Ga2Al2As3Sb (R3m); PBEsol; V/N 24.2 Å3/atom
Heusler MnCo2Ge; HISS; magnetic moment 1.97 μ_B/atom [experiment: saturation moment per atom = 1.278 μB (saturation magnetisation)]
Hf3MoRu2 (P4/mmm); PET-OMAD-S (machine-learned potential); softest optical mode frequency at q = 0 (negative if unstable) 69.01 cm⁻¹
ordered Ba0.5Sr0.5InAl (P4mm); PBEsol; density of states within about 0.4 eV of the Fermi energy 0.356 states/eV per atom; maximum zone-centre phonon frequency ω_max of the modelled cell 242.2 cm⁻¹
Y2Sc2Si2N (I4/mmm); r2SCAN; mass density 4.059 g/cm3; ⟨d_NN⟩ 2.477 Å; lattice constant a 4.283 Å; length of lattice vector c 15.07 Å; mean bond length between the Si site and its 9 nearest neighbours 3.003 Å
Cd4SbAsBr2 (I-4), on the lattice of Cd4SbAsI2; r2SCAN (remark: without LO-TO splitting); maximum zone-center phonon frequency (no LO-TO splitting) 216 cm⁻¹
ordered In0.8Al0.2P0.2As0.8 (R3m), -3% [11-20] uniaxial strain; PBEsol (remark: without LO-TO splitting); maximum zone-center phonon frequency (no LO-TO splitting) 355 cm⁻¹
Rb2PdOSe (Imm2), +1.8% shear strain between [010] and [001]; RS-DDH; calculated smallest direct gap 3.204 eV
rhombohedral ScCuO2, -3.6% [0001] uniaxial strain, lateral dimensions fixed; sX-LDA; calculated VBM–CBM gap 3.97 eV [experiment: unstrained ScCuO2 (3-layer polytype, R-3m): optical gap = 3.88 eV (powder, UV-vis absorption spectra)]
8H-ZnS (P63mc); PET-OMat-S (machine-learned potential); softest optical mode frequency at q = 0 (negative if unstable) 33.89 cm⁻¹
CrWCu8 (P2/m); PBEsol (remark: doubtful: the cell and its end members may not have kept one structure); mixing enthalpy with respect to R-3m WCu4 and R-3m CrCu4 -11.78 meV atom⁻¹
PdPb2 (I4/mcm), constrained to the PdIn2 lattice; PET-MAD-S 1.6 (machine-learned potential); softest optical mode frequency at q = 0 (negative if unstable) 68.38 cm⁻¹
In2Ga2TiN5 (R3m); r2SCAN; V/N 13.2 Å3/atom
BiSbO3 (Pna21); r2SCAN; mass density 7.091 g/cm3; ⟨d_NN⟩ 2.017 Å; lattice constant a 5.542 Å; length of lattice vector c 5.058 Å; average distance d_avg from Bi to the 5 nearest atoms 2.295 Å; average distance d_avg from Sb to the 5 nearest atoms 2.264 Å
In4Pb3GeTe4 (Cm); HSE06 (remark: doubtful: it includes the strain energy of another functional's geometry); mixing enthalpy with respect to R-3m InGeTe and R-3m InPbTe -0.340 meV atom⁻¹
ordered Ba0.25Sr0.25Ca0.5O (P4/mmm); SevenNet-0 (machine-learned potential) (remark: doubtful: the cell and its end members may not have kept one structure); mixing enthalpy with respect to Pm-3m BaSr3O4 and Pm-3m BaCa3O4 13.57 meV atom⁻¹
Ca3PbTe2Br4 (Pm); LDA (remark: doubtful: it includes the strain energy of another functional's geometry); formation energy from the elements -1.76 eV per atom
germanium diselenide (P63mc); LDA (VWN); density of states within about 0.2 eV of the Fermi energy 0.349 states/eV per atom
Zr3Al (Pmmn); optB86b-vdW (remark: doubtful: the average over energy may be far from the value at the Fermi level itself, and can even change the other way); density of states within about 0.2 eV of the Fermi energy 0.940 states/eV per atom
ordered PtTe1.5S0.5 (P-3m1); rVV10; bulk modulus B_0 50 GPa
AlB2 (P6/mmm); PET-OMat-S (machine-learned potential); formation energy from the elements -0.03 eV per atom [experiment: formation enthalpy = -16 kcal/mol (298 K)]
Y2PtCd (Fm-3m); PBEsol; second-order elastic constant C44 31.33 GPa; Poisson's ratio from the Hill-averaged bulk and shear moduli 0.354; v_L (polycrystal) 3.823 km/s; transverse acoustic velocity v_T in polycrystalline form 1.819 km/s; elastic Debye temperature θ_D 216.1 K
Hf2GeN (P63/mmc); LDA; density of states within about 0.2 eV of the Fermi energy 0.339 states/eV per atom
YHTeSe (Pm); PET-OMAD-S+D3(BJ) (machine-learned potential); bulk modulus B_0 24 GPa
MnFe7 (Fm-3m); HSE03; V/N 13.2 Å3/atom
Ba2SbBr (P4/mmm); MACE-MPA-0 (machine-learned potential); softest optical mode frequency at q = 0 (negative if unstable) 40.39 cm⁻¹
Ag3O2 (R-3m); HSE06; density of states within about 0.4 eV of the Fermi energy 0.443 states/eV per atom; maximum zone-centre phonon frequency ω_max of the modelled cell 586.1 cm⁻¹
In4BAs5 (R3m); PBEsol; V/N 25.3 Å3/atom
MgHfPd2 (P4/mmm); WC; density of states within about 0.2 eV of the Fermi energy 0.566 states/eV per atom; average electron speed at the Fermi level 5.858 10⁵ m/s
As2SSe2 (R-3m); HSE06+D3; V/N 21.9 Å3/atom
TaAg2Cu3 (P4mm), at 16 GPa; TM; V/N 13.1 Å3/atom
AlP (P42/mnm); PBEsol (remark: doubtful: two programs disagree under PBEsol); birefringence (n_e − n_o) -0.044